Q: What does rev-vdW-DF2 give for Ga replacing Sn (Ga_Sn) in PbCl2-type SnCl2 (1 out of 8)?
A: The calculated widest band gap in the vicinity of the Fermi level is 1.550 eV and the calculated E_LUMO − E_HOMO is 0.418 eV.
Measurements on undoped SnCl2 (Pnma) find a band gap of 3.9 eV.

Q: What does DFT (LDA) give for Mo2SeTe3 (P3m1)?
A: The calculated widest band gap in the vicinity of the Fermi level is 0.203 eV and the calculated E_LUMO − E_HOMO is 0.203 eV.

Q: What does r2SCANh give for a neutral Ti-on-Zr antisite in ZrTiO4 (Pmc21) (24-atom cell)?
A: The calculated widest band gap in the vicinity of the Fermi level is 4.006 eV and the calculated E_LUMO − E_HOMO is 4.006 eV.
In the lab, undoped ZrTiO4 (alloy, Pbcn) shows a band gap of 3.65 eV (diffuse reflectance at room temperature).

Task: estimate the rSCAN result for orthorhombic GeSi2N4 (Imma).
Answer: calculated widest band gap in the vicinity of the Fermi level 2.421 eV and calculated E_LUMO − E_HOMO 2.421 eV